First-principles data

Crystal  Space group  Method  Volume per atom [Å^3/atom]  experiment
cubic perovskite BaRuO3  Pm-3m  DFT (r2SCAN)  13.0  BaRuO3 (R-3m): volume = 13.78 Å³/atom (diffraction)
MoReS4  Pmmn  PBE+D3(BJ)  17.0  -